{"compound": "K3NaAu2Sb2", "space_group": "Pm, #6", "system": "gold-site lead (PbAu), 1 out of 8", "method": "r²SCAN", "computed largest gap near EF [eV]": 0.297, "computed gap between the highest occupied and lowest unoccupied levels [eV]": 0.000}
{"compound": "WMo3S2Se6", "space_group": "Pm, #6", "system": "molybdenum-site chromium (CrMo) (site 2 of 3), 1 out of 6", "method": "HSE", "computed largest gap near EF [eV]": 1.246, "computed gap between the highest occupied and lowest unoccupied levels [eV]": 1.246}
{"compound": "CuWO4", "space_group": "P2_1/c, #14", "method": "HSEsol", "remark": "not the ground state", "computed largest gap near EF [eV]": 1.902, "computed gap between the highest occupied and lowest unoccupied levels [eV]": 1.902, "maximum spin magnetic moment on a single atom [μB]": 0.771, "experimental value": "CuWO4 (P-1): ordered moment 0.67 μB (for Cu); CuWO4 (phase not stated): band gap 2.3 eV (approximate, n-type)"}
{"compound": "YTlSSe", "space_group": "P6_3mc, #186", "method": "HSE", "computed largest gap near EF [eV]": 1.927, "computed gap between the highest occupied and lowest unoccupied levels [eV]": 1.927}
{"compound": "M-YTaO4", "space_group": "C2/c, #15", "system": "yttrium-site lanthanum (LaY), La doping level: 25%", "method": "HLE17", "computed largest gap near EF [eV]": 3.604, "computed gap between the highest occupied and lowest unoccupied levels [eV]": 3.604, "experimental value": "undoped YTaO4 (C2/c): band gap 5.0 eV (transmittance)"}
{"compound": "MgHgS2", "space_group": "Cm, #8", "system": "magnesium-site copper (CuMg) (site 2 of 2), 1 out of 8", "method": "HSE", "computed largest gap near EF [eV]": 1.001, "computed gap between the highest occupied and lowest unoccupied levels [eV]": 1.001, "net magnetic moment of the simulation cell (spin only) [μB]": 1, "maximum spin magnetic moment on a single atom [μB]": 0.546}
{"compound": "Cd5ZnSe6", "space_group": "P3m1, #156", "method": "DD-r2SCANH", "computed largest gap near EF [eV]": 1.719, "computed gap between the highest occupied and lowest unoccupied levels [eV]": 1.719}
{"compound": "rhombohedral LaAlO3", "method": "N12", "computed largest gap near EF [eV]": 3.605, "computed gap between the highest occupied and lowest unoccupied levels [eV]": 3.605, "experimental value": "band gap 5.6 eV (perovskite)"}
{"compound": "LiLuNiSn", "space_group": "F-43m, #216", "system": "lutetium-site strontium (SrLu), 1 out of 8", "method": "HSE", "computed largest gap near EF [eV]": 0.438, "computed gap between the highest occupied and lowest unoccupied levels [eV]": 0.000}
{"compound": "rutile SnO2", "system": "tin-site sodium (NaSn), Na doping level: 6.25%", "method": "HSE", "computed largest gap near EF [eV]": 1.357, "computed gap between the highest occupied and lowest unoccupied levels [eV]": 0.044, "net magnetic moment of the simulation cell (spin only) [μB]": 3, "maximum spin magnetic moment on a single atom [μB]": 0.620, "experimental value": "undoped SnO2 (P42/mnm): band gap 3.64 eV"}
{"compound": "GeSi5", "space_group": "P2/c", "system": "neutral Ge-on-Si antisite (site 1 of 3), 48-atom cell", "method": "r²SCAN", "computed largest gap near EF [eV]": 0.701, "computed gap between the highest occupied and lowest unoccupied levels [eV]": 0.701}
{"compound": "In6P2As3Sb", "space_group": "P1", "system": "Si substituting for P (site 1 of 2), 1 in 4", "method": "HSE", "computed largest gap near EF [eV]": 0.213, "computed gap between the highest occupied and lowest unoccupied levels [eV]": 0.000}
{"compound": "RbZn2BO3Cl2", "space_group": "R32, #155", "system": "zinc-site cadmium (CdZn), Cd doping level: 25%", "method": "r2SCANh", "computed largest gap near EF [eV]": 4.452, "computed gap between the highest occupied and lowest unoccupied levels [eV]": 4.452, "experimental value": "undoped RbZn2BO3Cl2 (R32): optical gap 6.26 eV (UV absorption)"}
{"compound": "Hf5S8Se2", "system": "neutral selenium vacancy (VSe) in a sheet, simulation box of 30 atoms", "method": "HSE", "remark": "doubtful: the moment doesn't fit the electron count, so bands are partly filled on this k-mesh", "computed largest gap near EF [eV]": 1.560, "computed gap between the highest occupied and lowest unoccupied levels [eV]": 0.000, "net magnetic moment of the simulation cell (spin only) [μB]": 1, "maximum spin magnetic moment on a single atom [μB]": 0.272}
{"compound": "Zr3GeO8", "space_group": "I-42m, #121", "method": "DD-PBE0", "computed largest gap near EF [eV]": 5.897, "computed gap between the highest occupied and lowest unoccupied levels [eV]": 5.897}
{"compound": "RbSnBi", "space_group": "P6_3mc, #186", "method": "r2SCAN0", "computed largest gap near EF [eV]": 0.569, "computed gap between the highest occupied and lowest unoccupied levels [eV]": 0.569}